Formula  Symmetry  Case  experimental value  Theory  Remark  Calculated band-gap energy [eV]
SiH4  I-43m, no. 217  -2.4% biaxial strain in the (111) plane, other dimensions held  -  HSE06+D3  -  8.1
PtSCl2  P-1, no. 2  -1.2% biaxial strain in the (100) plane  -  HSE06  -  2.9
Rb2Al2PbSn  P4mm  +2.25% shear strain between [110] and [001]  -  HSE06  -  0.0
LaCoRhPt3  Imma  -  -  PBEsol  not the ground state  0.0
ordered SrSe0.8Te0.2  I4/m, no. 87  -  -  revPBE0  -  3.7
BaSrPb4O6  Amm2  on the lattice of BaSrSn4O6  -  HSE06  -  2.0
PtYSiGe  Amm2, no. 38  -  -  PBEsol  -  0.0
Co2Ge  P-62m, no. 189  -  Co2Ge (hexagonal, P63/mmc): band gap 0 eV (metallic, no gap)  r2SCAN+rVV10  -  0.0
Zn3Cr3O8  R-3m, no. 166  spins up-up-down  -  PBEsol  -  0.0
FeLaO3  Imma, no. 74  -  -  PBEsol+U  -  2.9
Ag5SbS4  C2/m, no. 12  +2% uniaxial strain along [100]  unstrained Ag5SbS4 (stephanite, Cmc21): band gap 1.62 eV (powder, diffuse reflectance spectroscopy)  PBEsol  -  0.0
C10H10I2N2Pd  C2/m  -  -  HSE06  -  2.8
Al4Cr3  I4/mmm, no. 139  -2.4% biaxial strain in the (001) plane  -  PBEsol  -  0.0
C10H10Br2N2Pd  C2/m, no. 12  -  -  HSE06  -  3.4
Sc5Tl3  P4/mmm  -  -  TM  -  0.0
Ag3Na3As2  R-3m, no. 166  +3.6% uniaxial strain along [1-100]  -  HSE06  -  0.9
ordered In0.25Al0.75P0.5Sb0.5  Cmm2, no. 35  -  -  r2SCAN  -  0.8
FeMnGe2  P4/mmm, no. 123  -0.75% biaxial strain in the (100) plane  -  r2SCAN  -  0.0
C4H9NO4Se  Pc, no. 7  at 1.5 GPa  -  B3PW91  -  5.5
MnCo2Sn  Fm-3m  +3% uniaxial strain along [110], other dimensions held  -  r2SCAN  -  0.0
C3I3N3  R-3c  -  -  HSE06+D3(BJ)  -  3.7
GaYO3  P4mm, no. 99  on the lattice of BiGaO3  -  vdW-DF  -  3.2
InAl3SbAs3  P3m1  +2% biaxial strain in the (0001) plane  -  HSE06  -  1.0
Ta2Se  P4/nmm, no. 129  -3% biaxial strain in the (001) plane, other dimensions held  unstrained Ta2Se (P4/nmm): band gap 0 eV (a metal, no gap)  BEEF-vdW  -  0.0
Na2BePbP2  P3m1  -  -  HSE06  -  0.9
InPt2Np2  P4/mbm, no. 127  -  -  PBEsol+SOC  not the ground state  0.0
InAl5P2As4  P3m1  -0.5% biaxial strain in the (0001) plane  -  DD-PBE0  -  1.2
Ni5Ru3  Cmmm, no. 65  -  -  r2SCAN  -  0.0
Mg3TeSe2  Immm, no. 71  -2% biaxial strain in the (010) plane  -  PBEsol  -  0.7
Ti2F3Br3  Amm2, no. 38  -  -  rev-vdW-DF2  -  0.2
PdS2Br6  P-1, no. 2  at 2 GPa  -  B1WC  -  1.9
Nb12Li7O24  P-1, no. 2  -  -  HSE06  doubtful: the cell isn't fully relaxed  0.0